formula, symmetry, measured, theory, result
C5H12Cl2N4OZn, P-1, -, r2SCAN+rVV10, CBM effective mass 5.10 m_0
C6H10Cl2N2, No. 2, "volume = 10.32 Å³/atom (293 K, diffraction)", r2SCAN+rVV10, mean atomic volume 10 Å^3/atom
MgAg12Al3, No. 123, -, DFT (r2SCAN), "resistivity × MFP, worst axis 11.1 ×10⁻¹⁶ Ω m²"
SF6 (sulfur hexafluoride), No. 12, SF6 (phase not stated): bulk modulus = 2.62 GPa, r2SCAN+rVV10, pressure coefficient of the band gap dE_g/dP 5.3 meV/GPa; theoretical hydrostatic deformation potential of the gap (dE_g/dlnV) -0.07 eV; theoretical slope of the minimum direct gap vs. ln(V/V_0) -0.19 eV; K 12.7 GPa
CeIn2, No. 74, -, DFT (r2SCAN), electronic DOS at the Fermi energy 0.48 per eV per atom
FeNiGa, No. 156, -, DFT (r2SCAN), interband contribution to ε_2 at 3 eV 12; interband contribution to ε_2 at 5 eV 7.9
NaCu4F8, C2/m, -, DFT (r2SCAN), theoretical band gap of the insulating spin channel 3.72 eV
MgMn3TiO8, C2/m, -, r2SCAN+U, electron effective mass m_e* along the b direction 1.4 m_0; electron effective mass at 2° from the a axis 4.0 m_0; electron effective mass in a direction tilted 2 degrees from the perpendicular to the ab plane 29 m_0